Calculated properties

Calculations on a (11-20) film of ScYN2 (thickness of about 8 Å, with substitution of the outermost Sc by Al) with PBE yield an E_vac − E_VBM of 3.42 eV.

With PBEsol, we obtain for rhombohedral GST-124 (GeSb2Te4) (R-3m) a unit cell dimension a of 4.246 Å and a cell length c of 38.78 Å. When GeSb2Te4 (R-3m) is measured, a = 4.25, c = 41 Å (selected-area electron diffraction).